Calculated properties

* α-lead(II) oxide (space group P4/nmm, #129): LDA (VWN) me* 0.31 m₀
* SnGe3SSe3 (space group Pm, #6), uniaxial [001] strain of +3%, laterally clamped: rev-vdW-DF2 me* 0.26 m₀
* NaBiO3 (space group R-3), on the lattice of NaNbO3: GGA-PBEsol me* 0.37 m₀
* K2Zn6O7 (space group P4_2/mnm, #136), ε_biax = -2.4% in the (001) plane, all other strains zero: GGA-PBEsol me* 0.25 m₀
* Na2TaNbO6 (space group Fm-3m, #225), -1% axial strain in the [110] direction: GGA-PBEsol me* 0.39 m₀
* Ge3Si7 (space group Imm2, #44), (001)-plane biaxial strain: +1.6%: optB86b-vdW (remark: doubtful: the gap is so narrow that the bands may be inverted) me* 0.24 m₀
* MgZnSSe (space group P3m1, #156), P = 1.5 GPa: r²SCAN me* 0.21 m₀
* InAlO3 (space group R3c, #161), (10-10)-plane biaxial strain: +1%: LDA me* 0.27 m₀
* β-lithium arsenate, (001)-plane biaxial strain: +1%: r2SCAN+D4 me* 0.59 m₀
* Sc3AlGaN5 (space group Cm, #8): GGA-PBEsol me* 0.35 m₀
* MgCr2O4 (space group Cmc21), +0.5% uniaxial strain along [001]: GGA-PBE me* 2.03 m₀
* ZnSnO2 (space group P4mm, #99), P = 2 GPa: PBE+D3(BJ) me* 0.46 m₀
* KRbH2 (space group P4/mmm, #123): r²SCAN (remark: doubtful) me* 0.44 m₀
* BaPO3 (space group P2_1/c, #14), -1.5% axial strain in the [100] direction: GGA-PBE me* 1.39 m₀
* manganese(II) oxide (MnO) (space group R-3m, #166), uniaxial [11-20] strain of +2%, laterally clamped: GGA-PBEsol me* 0.32 m₀
* aluminum nitride (AlN), +2% axial strain in the [0001] direction: PBE+D2 me* 0.29 m₀
* Mg8S7Se (space group P3m1, #156), -1% axial strain in the [0001] direction: GGA-PBEsol me* 0.25 m₀
* MgLa2ZrO6 (space group P21/c), +0.75% uniaxial strain along [100]: GGA-PBEsol (remark: doubtful) me* 1.45 m₀
* HfGe3O8 (space group P2, #3): optB88-vdW me* 0.33 m₀
* In2Al3As5 (space group C2), -1.5% biaxial strain in the (001) plane: GGA-PBEsol me* 0.07 m₀
* GeSiO4 (space group P321, #150), (0001)-plane biaxial strain: +1%: r²SCAN me* 0.58 m₀
* Hf3Se2S4 (space group P-1, #2): WC (remark: doubtful) me* 0.50 m₀
* In3GaSe4 (space group P3m1, #156), (0001)-plane biaxial strain: -2%: PBE+D3(BJ) me* 0.10 m₀
* SnGe3S4 (space group Pm): rev-vdW-DF2 (remark: doubtful) me* 0.25 m₀
* LaSb3O8 (space group Cm, #8): TPSS me* 1.40 m₀
* α-Ga4GeO8, shear strain of +2.25% between the [010] and [001] directions: r²SCAN me* 0.28 m₀
* Ca2AuN (space group Fm-3m, #225), P = 7.5 GPa: GGA-PBEsol (remark: doubtful: the gap is so narrow that the bands may be inverted) me* 0.12 m₀
* Bi2FeAlS6 (space group R3, #146): rSCAN (remark: doubtful) me* 1.80 m₀
* Al2PAs (space group R3m, #160): MS2 me* 0.33 m₀
* tetragonal STO (space group I4/mcm, #140), shear strain of +4.5% between the [110] and [001] directions: GGA-PBEsol me* 0.60 m₀ [measured: unstrained SrTiO3 (I4/mcm): electron mass 1.5 m_e (single crystal, quantum oscillations)]
* InScO3 (space group Cm, #8), at the lattice parameters of InGaO3: GGA-PBEsol me* 0.36 m₀
* barium magnesium niobate (Ba3MgNb2O9) (space group P-3m1, #164), -1.2% axial strain in the [0001] direction: r²SCAN me* 0.79 m₀